Computed values

At the DFT-PBEsol level, the (11-20) surface of CoCu in P-6m2 (4.9 Å film) shows a net spin moment of 0.9 μ_B/atom.

At the DFT (LDA) level, Ni (311) (11.4 Å film) shows a net spin moment of 0.6 μ_B/atom.

At the LDA (VWN) level, a freestanding sheet of titanium vanadium telluride (TiVTe$_{4}$) in P2/m (1 layer) shows a net spin moment of 0.2 μ_B/atom.

According to DFT-PBE, the (100) surface of rutile VO2 in P42/mnm (11.3 Å film) has a net spin moment of 0.3 μ_B/atom.

According to DFT-HSE06, vanadium nickel telluride (VNi$_{3}$Te$_{8}$) in C2/m has a net spin moment of 0.2 μ_B/atom.

At the PBEsol0 level, As$_{2}$CuO$_{8}$Zn$_{2}$ (001) in P$\bar{1}$ (18.8 Å film) shows a net spin moment of 0.1 μ_B/atom.

At the DFT-HSE06 level, a thin (11$\bar{2}$0)-oriented layer of tantalum nitride (TaN) (about 10 Å thick, with V for the outermost Ta) shows a net spin moment of 0.3 μ_B/atom.

According to DFT (LDA), the (110) surface of cobalt iron silicide (Co$_{2}$FeSi) in Fm$\bar{3}$m (4.0 Å film) has a net spin moment of 1.2 μ_B/atom.

According to DFT (LDA), intermetallic CoNiCu (100) in C2/m (18.3 Å film) has a net spin moment of 0.7 μ_B/atom.

At the DFT (LDA) level, a freestanding sheet of tantalum vanadium selenide (Ta$_{3}$VSe$_{8}$) in C2/m (1 layer) shows a net spin moment of 0.0 μ_B/atom.

At the DFT-PBE level, intermetallic CoAl in R$\bar{3}$m shows a net spin moment of 0.3 μ_B/atom.

According to DFT-PBEsol, CuFe2O4 in Fd-3m has a net spin moment of 0.4 μ_B/atom. In the lab, it shows a saturation moment per atom of 0.186 μB (inverse spinel).

According to PW91, a freestanding sheet of iron chloride (FeCl$_{2}$) in R$\bar{3}$m (3 layers) has a net spin moment of 1.3 μ_B/atom.

At the DFT-PBEsol level, intermetallic Co$_{3}$Pd$_{4}$ (100) in C2/m (10.5 Å film) shows a net spin moment of 1.0 μ_B/atom.

According to DFT-PBE, intermetallic Fe$_{3}$PtPd$_{2}$ (110) in P4/mmm (3.8 Å film) has a net spin moment of 1.8 μ_B/atom.

According to rev-vdW-DF2, a freestanding sheet of iron vanadium selenide (Fe$_{2}$VSe$_{4}$) in C2/m (2 layers) has a net spin moment of 0.9 μ_B/atom.

At the DFT-PBE level, SnNbVS6 in Cm shows a net spin moment of 0.1 μ_B/atom.

At the DFT-PBEsol level, intermetallic Cu$_{2}$MnSn (001) in Cmcm (8.6 Å film) shows a net spin moment of 0.9 μ_B/atom.

According to r²SCAN+rVV10, a (10-10) film of CrTe (about 10 Å thick, with Se for the outermost Te) has a net spin moment of 2.0 μ_B/atom.

According to DFT-r2SCAN, the (100) surface of titanium iron boride (TiFeB$_{2}$) in Pmn2$_{1}$ (6.0 Å film) (remark: not the ground state) has a net spin moment of 0.4 μ_B/atom.

At the AM05 level, GeHfNbO$_{8}$Ti in P222 (remark: doubtful: the cells may be in different spin or electronic states, so their differences needn't come from the stated change) shows a net spin moment of 0.0 μ_B/atom.

According to DFT-PBEsol, intermetallic Fe$_{2}$CoPd (110) in P4/mmm (7.6 Å film) has a net spin moment of 2.0 μ_B/atom.

According to DFT-PBEsol, a thin (110)-oriented layer of intermetallic NiAl (about 8 Å thick, with Fe for the outermost Al) has a net spin moment of 0.9 μ_B/atom.

At the DFT-PBE level, intermetallic NiCoPd (11$\bar{2}$0) in P3m1 (6.6 Å film) shows a net spin moment of 1.0 μ_B/atom.

According to optB88-vdW, the (111) surface of bcc Fe in Im-3m (4.0 Å film) has a net spin moment of 2.6 μ_B/atom.

According to DFT-PBE, intermetallic MnFeCo (100) in Fmm2 (5.5 Å film) has a net spin moment of 2.3 μ_B/atom.

According to DFT-PBEsol, intermetallic NiFe in R$\bar{3}$m has a net spin moment of 1.6 μ_B/atom. Experiment gives Fe0.5Ni0.5 (alloy, Fm-3m) a saturation moment per atom of 1.69 μB (experimental value quoted from Swartzendruber et al.).

At the DFT-PBE level, the (110) surface of MnFeNi in I4mm (3.5 Å film) (remark: not the ground state) shows a net spin moment of 2.5 μ_B/atom.

At the r²SCAN+rVV10 level, the (100) surface of vanadium niobium oxide (VNbO$_{4}$) in Imm2 (4.0 Å film) shows a net spin moment of 0.3 μ_B/atom.

According to DFT-PBE, the (001) surface of iron boride (Fe$_{4}$B$_{3}$) in C2/c (11.2 Å film) has a net spin moment of 1.0 μ_B/atom.

At the DFT (LDA) level, the (100) surface of ramsdellite MnO2 in Pnma (4.5 Å film) (remark: not the ground state) shows a net spin moment of 1.0 μ_B/atom.

According to DFT-PBEsol, beta-Co (111) (16.1 Å film) has a net spin moment of 1.6 μ_B/atom.